First-principles data

When Ga2AlN2P (Cm) is calculated with PBEsol (remark: doubtful: the gap is so narrow that the bands may be inverted), the hole conductivity effective mass (directional harmonic mean) is 0.385 m_0.

We ran vdW-DF2 on HfAu2Al (P6_3/mmc) and found that its cell volume per atom is 20.1 Å3/atom.

We ran DSH+SOC on NaAg4I5 (I4/mmm) and found that its calculated band gap is 2.54 eV.

When CuAlSSe (Cc) is calculated with rSCAN, the me* is 0.19 m_0.

We ran r²SCAN on Hf2Cr3Mn (R-3m) (+1.2% uniaxial strain along [11-20]) and found that its average DOS within approximately ±0.2 eV of the Fermi level is 0.577 states/eV per atom, its elastic strain energy is 1.332 meV atom⁻¹ and its uniaxial stress σ (positive in tension) is 2.498 GPa.

We ran HSE06 on LiLaPtSn (F-43m) (cell parameters taken from LiScPtSn) and found that its calculated band gap is 1.34 eV.

We ran PET-OMat-S (machine-learned potential) on Y3Ni2Cu (P4/mmm) and found that its ΔEf is -0.34 eV per atom.

When La2AsTe (P4/mmm) is calculated with SCAN, the calculated band gap is 0.00 eV.

We ran r²SCAN+D3(BJ) on ferroelectric LiTaO3 (R3c) (-0.8% isotropic strain within the (10-10) plane) and found that its calculated band gap is 4.37 eV. As measured, unstrained LiTaO3 (R3c) has a band gap of 4.6 eV.

We ran LDA on tetragonal PdO and found that its cell volume per atom is 11.9 Å3/atom. Measurements on it find a volume of 12.23 Å³/atom (diffraction).

When TaMo2Pt (P4_2/mmc) is calculated with r²SCAN+D3(BJ)-ATM+SOC, the average DOS within approximately ±0.2 eV of the Fermi level is 1.025 states/eV per atom.

When Sr4GeTeI2 (P2/m) (-1.5% uniaxial deformation along [100]) is calculated with PBEsol, the min. optical phonon freq. at Γ (imag. as negative) is 41.01 cm^-1.